Simulation summary

When Cu3PSe4 (P-43m) is calculated with r²SCAN, the volume is 20.5 Å³ per atom. Experimentally, Cu3PSe4 (Pmn21) has a volume of 20.45 Å³/atom (diffraction). When BaLaCuSe4 (I4mm) is calculated with MACE-MPA-0 (machine-learned potential), the volume is 25.6 Å³ per atom. We ran LDA on YSc5Al4 (P4/mmm) and found that its volume is 19.7 Å³ per atom. When tetragonal zircon bismuth orthovanadate is calculated with PBEsol+U, the volume is 14.5 Å³ per atom. In experiments on it, the volume is 14.63 Å³/atom (diffraction). When Pd2AgZn (Fm-3m) (under 12 GPa) is calculated with HSE06, the volume is 14.2 Å³ per atom. When CaVZnF6 (P312) ((0001) plane strained biaxially by +1.2%) is calculated with r²SCAN, the volume is 13.3 Å³ per atom. We ran r²SCAN on RbK3N4F2 (Cm) (under 10 GPa) and found that its volume is 15.2 Å³ per atom. When orthorhombic beryllium silicon nitride (Pna2_1) is calculated with HSE06, the volume is 8.3 Å³ per atom. As measured, it has a volume of 8.36 Å³/atom (diffraction). When Sc3GaInN5 (Imm2) is calculated with PBEsol, the volume is 11.1 Å³ per atom. We ran SevenNet-l3i5 (machine-learned potential) on Mg2Mn3O8 (P6_3mc) and found that its volume is 10.7 Å³ per atom. We ran r²SCAN+rVV10 on MgCdZnTe3 (R3m) and found that its volume is 32.0 Å³ per atom. When MgPb2SnTe4 (C2/m) (under 3 GPa) is calculated with rMS-RPBEl, the volume is 30.1 Å³ per atom. When Cu5Ga (Cmmm) is calculated with vdW-DF2, the volume is 13.8 Å³ per atom. When K2CdO2 (I4/mmm) is calculated with TM, the volume is 21.0 Å³ per atom. Experimentally, K2CdO2 (Pbcn) has a volume of 19.20 Å³/atom (diffraction). We ran r²SCAN+D3(BJ) on HfW2O8 (P-3m1) and found that its volume is 15.9 Å³ per atom. When LuRuIn5 (P4/mmm) is calculated with HISS+SOC, the volume is 22.1 Å³ per atom. When InAl4BiSb4 (Cm) is calculated with r²SCAN-L, the volume is 31.0 Å³ per atom. When AlIn3P2Sb2 (Cm) is calculated with r²SCAN+SOC, the volume is 28.5 Å³ per atom. When t-elemental selenium (uniaxially strained by -0.75% along [1-100]) is calculated with rVV10 (remark: doubtful: it relaxed to a cell whose proportions differ from the given one's by over 8%), the volume is 26.7 Å³ per atom. Measurements on unstrained Se (P3221) find a volume of 27.10 Å³/atom (diffraction). When Y2SnMoO8 (I-4) is calculated with r²SCAN, the volume is 12.5 Å³ per atom. We ran PET-OMAD-S (machine-learned potential) on indium orthophosphate (I4_1/amd) and found that its volume is 11.1 Å³ per atom. Experimentally, InPO4 (Cmcm) has a volume of 11.75 Å³/atom (diffraction). When MoNb2TaC4 (Pmm2) is calculated with PBEsol, the volume is 10.8 Å³ per atom. We ran PBEsol+D3(BJ) on CaGa3 (Pm-3m) and found that its volume is 18.1 Å³ per atom. When Au2CuSn (R3m) (-1.5% biaxial strain in the (10-10) plane) is calculated with PBEsol, the volume is 18.4 Å³ per atom. We ran MACE-MPA-0+D3(BJ) (machine-learned potential) on Ca3PbGa4O10 (P1) and found that its volume is 12.7 Å³ per atom. We ran MACE-MPA-0 (machine-learned potential) on CaTa2O6 (Imm2) and found that its volume is 13.5 Å³ per atom. Experiment gives CaTa2O6 (Pnma) a volume of 12.41 Å³/atom (diffraction). We ran r²SCAN+D4 on In2GaAlP4 (I-4) and found that its volume is 22.7 Å³ per atom. We ran r²SCAN+SOC on Zr3GeO8 (Pmmm) and found that its volume is 12.1 Å³ per atom. When Zr3GeO8 (I-42m) is measured, the volume is 10.91 Å³/atom (diffraction). When Ba2ScSnO6 (Fm-3m) is calculated with PET-OMAD-S (machine-learned potential), the volume is 14.2 Å³ per atom. When TaTiN2 (P-62m) is calculated with r²SCAN, the volume is 10.2 Å³ per atom. We ran MACE-MPA-0 (machine-learned potential) on SrI2 (P-62m) and found that its volume is 39.0 Å³ per atom. When SrI2 (Pbca) is measured, the volume is 41.45 Å³/atom (diffraction). When Cd2Ge2BiAs3 (C2) is calculated with PBEsol, the volume is 27.0 Å³ per atom.